First-principles data

* BeKAs [P63/mmc], start: r²SCAN: GW (G0W0 from r2SCAN) theoretical band gap 2.20 eV
* chalcopyrite BeGeAs2: HSE06 theoretical band gap 1.30 eV
* In2Rh2RuHf [P3m1]: r²SCAN theoretical band gap 0.00 eV
* Be3Ga8GeSi2B2As16 [P1]: r²SCAN theoretical band gap 1.00 eV
* BeTi6Ge2 [P-62m]: r²SCAN theoretical band gap 0.00 eV
* NiMg2O4 [P4122]: HSE06 theoretical band gap 3.17 eV
* Ti4GeSi3 [P21/m]: r²SCAN theoretical band gap 0.00 eV
* AlHf2N MAX phase [P63/mmc]: r²SCAN theoretical band gap 0.00 eV
* SnGa4ZnBeGeP8 [P-42m]: DD-r2SCANH with spin-orbit coupling theoretical band gap 1.52 eV
* WTiC2 [P63/mmc]: HSE06 theoretical band gap 0.00 eV
* In3ClF2 [P21/m]: HSE06 theoretical band gap 0.25 eV
* X2-Y2SiO5 [C2/c]: r²SCAN theoretical band gap 5.46 eV [lab value: optical gap = 6.69 eV (8 K)]
* LaKO2 [P63/mmc]: r²SCAN theoretical band gap 4.25 eV
* NaSi2N3 [P31]: DD-r2SCANH theoretical band gap 6.70 eV
* Ti4Ni2O [Fd-3m]: r²SCAN theoretical band gap 0.00 eV
* InZn2Mg2NS4 [P3m1]: r²SCAN theoretical band gap 0.00 eV
* LuScO3 [R3c]: DD-RSH-CAM with spin-orbit coupling theoretical band gap 7.59 eV
* columbite-type SnO2: HSE06 theoretical band gap 3.13 eV [lab value: SnO2 (Pbcn): band gap = 3.74 eV (film, optical transmission)]
* SnCa2O4 [Pbam]: DD-r2SCANH with spin-orbit coupling theoretical band gap 5.74 eV [lab value: band gap = 5.05 eV]
* SnIn3O6 [R3]: r²SCAN theoretical band gap 0.00 eV
* InTi3 [I4/mmm]: r²SCAN theoretical band gap 0.00 eV
* Pt10In3Sn3 [R3m]: r²SCAN theoretical band gap 0.00 eV
* Fe6P2H [Fm-3m]: r²SCAN theoretical band gap 0.00 eV
* Cd2TeF2 [P-3m1]: HSE06 theoretical band gap 1.00 eV
* LiKSi4N6 [Cm]: r²SCAN theoretical band gap 4.70 eV
* wurtzite-derived MgGeN2: HSE06 theoretical band gap 4.15 eV [lab value: MgGeN2 (Pna21): band gap = 4.28 eV (film, optical transmittance)]
* BaGe [Cmcm]: r²SCAN theoretical band gap 0.00 eV
* Al2Ni2TaSc [C2/m]: r²SCAN theoretical band gap 0.00 eV
* Zr5Si3O [P63/mcm]: HSE06 theoretical band gap 0.00 eV
* Ti3N [R-3m]: r²SCAN theoretical band gap 0.00 eV
* Nb2CoIr2 [Cmmm]: r²SCAN theoretical band gap 0.00 eV
* Ca3MgHf3ZrO12 [P1]: G0W0 with spin-orbit coupling theoretical band gap 6.63 eV